DFT results

Task: estimate the DFT (PBE) result for the (112̄0) face of hexagonal CdS (12.4 Å thick).
Answer: VBM depth below vacuum 6.06 eV
When CdS (P63mc) is measured, the ionisation energy is 7.26 eV (photoemission).

Q: What does PET-OMAD-S (machine-learned potential) give for the (110) face of In (space group Fm3̄m, no. 225) (8.5 Å thick)?
A: The surface formation energy is 0.46 J m-2.
Experimentally, In (I4/mmm) has a mean surface energy of 0.674 J/m² (high temperature, near melting point).